Computed values

A neutral hafnium interstitial (Hf_i) in MgHfTa2O8 [C2, No. 5] (24-atom supercell) was studied in PBE, where its calculated widest gap near the Fermi level equals 2.023 eV and its calculated gap between filled and empty levels equals 0.053 eV. Within PBE, substitutional germanium on the aluminum site (Ge_Al) (site 2 of 2) in YSc2AlN4 [C2, No. 5] (16.7% Ge doping) (remark: doubtful: the cells may differ in a second way, such as a distortion that only some of them made, so their differences needn't come from the stated change) is found to have a calculated widest gap near the Fermi level of 0.388 eV. A neutral Ge-on-Si antisite in Mg4SiGe [P4/mmm] (24-atom cell) was studied in PBE0, where its calculated widest gap near the Fermi level equals 1.126 eV and its calculated gap between filled and empty levels equals 1.126 eV. A neutral Ge vacancy (site 1 of 2) in HfZrGe2O8 [I-4] (24-atom cell) was studied in HSE06@PBE, where its calculated widest gap near the Fermi level equals 3.336 eV, its calculated gap between filled and empty levels equals 1.958 eV, its net spin moment of the cell equals 4 μB and its largest spin moment on one atom equals 0.428 μB. Within mBJ, low cristobalite (SiO2) is found to have a calculated widest gap near the Fermi level of 8.689 eV and a calculated gap between filled and empty levels of 8.689 eV. In experiments on SiO2 (quartz, P3121), the band gap is 9.0 eV (approximate). A neutral selenium antisite on the sulfur site (Se_S) in TiSnSSe3 [P3m1, No. 156] (24-atom supercell) was studied in PBE0, where its calculated widest gap near the Fermi level equals 1.306 eV and its calculated gap between filled and empty levels equals 1.306 eV. Within HSE06@PBE, defect chalcopyrite HgGa2S4 is found to have a calculated widest gap near the Fermi level of 2.624 eV and a calculated gap between filled and empty levels of 2.624 eV. In experiments on HgGa2S4 (I-4), the band gap is 2.79 eV (300 K, data interpreted as indirect gap, unpolarized, optical measurements). Si substituting for P in cristobalite-type BPO4 [I-4] (1 in 5) was studied in HSEsol, where its calculated widest gap near the Fermi level equals 7.785 eV, its calculated gap between filled and empty levels equals 0.568 eV, its net spin moment of the cell equals 1 μB and its largest spin moment on one atom equals 0.202 μB. Within PBE0@PBE, Sb4SSe3Te2 [P1, No. 1] is found to have a calculated widest gap near the Fermi level of 1.078 eV and a calculated gap between filled and empty levels of 1.078 eV. Within PBEsol, ordered Ga0.75Al0.25N [P3m1, No. 156] is found to have a calculated widest gap near the Fermi level of 2.099 eV and a calculated gap between filled and empty levels of 2.099 eV. As measured, Ga0.75Al0.25N (alloy, P63mc) has a band gap of 3.95 eV (film, 106 nm, 300 K, spectroscopic ellipsometry). Substitutional aluminum on the tin site (Al_Sn) in ordered Sn0.125Si0.875 [R3, No. 146] (12.5% Al doping) was studied in r2SCAN, where its calculated widest gap near the Fermi level equals 0.260 eV and its calculated gap between filled and empty levels equals 0.000 eV. Substitutional nitrogen on the oxygen site (N_O) in RbCOF3 [P21/c, No. 14] (on 1 of 4 sublattice sites) was studied in HSEsol, where its calculated widest gap near the Fermi level equals 3.384 eV, its calculated gap between filled and empty levels equals 2.837 eV, its net spin moment of the cell equals 1 μB and its largest spin moment on one atom equals 0.585 μB. A neutral Pb vacancy (site 2 of 2) in Pb4SnS5 [Immm] (30-atom cell) was studied in HSE06, where its calculated widest gap near the Fermi level equals 1.009 eV and its calculated gap between filled and empty levels equals 1.009 eV. In experiments on undoped Pb0.8Sn0.2S (alloy, Pnma), the band gap is 1.22 eV (295 K, diffuse reflectance). Within LDA, a neutral S-on-Sb antisite (site 2 of 2) in a sheet of GeSb2S4 (28-atom cell) is found to have a calculated widest gap near the Fermi level of 0.636 eV and a calculated gap between filled and empty levels of 0.000 eV. Substitutional mercury on the indium site (Hg_In) (next to 1 In and 3 Se) in ordered InSe0.5S0.5 [P-6m2, No. 187] (6.25% Hg doping) was studied in HSE06+D3(BJ), where its calculated widest gap near the Fermi level equals 0.753 eV and its calculated gap between filled and empty levels equals 0.000 eV. A neutral carbon vacancy defect (v_C) in 2H-SiC ((0001)-oriented, in-plane biaxial strain of +1.5%, supercell size 36 atoms) was studied in HSE06, where its calculated widest gap near the Fermi level equals 2.025 eV and its calculated gap between filled and empty levels equals 0.000 eV. In experiments on undoped SiC (2H, P63mc), the band gap is 3.3 eV (indirect). A neutral sulfur antisite on the selenium site (S_Se) in Sb6SSe2Te6 [Cm, No. 8] (30-atom supercell) was studied in PBE+D3(BJ), where its calculated widest gap near the Fermi level equals 0.363 eV and its calculated gap between filled and empty levels equals 0.363 eV. Substitutional antimony on the silicon site (Sb_Si) (site 1 of 2) in ordered Ge0.25Si0.75O2 [Cmmm, No. 65] (on 1 of 6 sublattice sites) was studied in HSE06, where its calculated widest gap near the Fermi level equals 3.093 eV and its calculated gap between filled and empty levels equals 0.000 eV. Within HSE06@PBE, substitutional lead on the aluminum site (Pb_Al) in LaYAl2O6 [R32, No. 155] (on 1 of 8 sublattice sites) (remark: doubtful) is found to have a calculated widest gap near the Fermi level of 3.005 eV. Within RPBE, SrLaAlO4 [I4mm, No. 107] is found to have a calculated widest gap near the Fermi level of 3.233 eV and a calculated gap between filled and empty levels of 3.233 eV. Within GFN1-xTB (tight binding), substitutional antimony on the tin site (Sb_Sn) in ordered Sn0.2Si0.8C [P3m1, No. 156] (on 1 of 7 sublattice sites) is found to have a calculated widest gap near the Fermi level of 1.332 eV and a calculated gap between filled and empty levels of 0.000 eV. Substitutional phosphorus on the oxygen site (P_O) (site 2 of 6) in beta-Bi2Ti4O11 (9.09% P doping) was studied in PBE0 (remark: doubtful), where its calculated widest gap near the Fermi level equals 0.709 eV, its net spin moment of the cell equals 1 μB and its largest spin moment on one atom equals 0.340 μB. Measurements on undoped Bi2Ti4O11 (monoclinic, C2/c) find an optical gap of 3.24 eV (powder, UV-Vis diffuse reflectance). ordered InAs0.75P0.25 [P-43m, No. 215] was studied in HSE06, where its calculated widest gap near the Fermi level equals 0.515 eV and its calculated gap between filled and empty levels equals 0.515 eV. A neutral Bi vacancy in TlBiSeTe [R3m] (28-atom cell) was studied in PBE, where its calculated widest gap near the Fermi level equals 0.493 eV and its calculated gap between filled and empty levels equals 0.000 eV.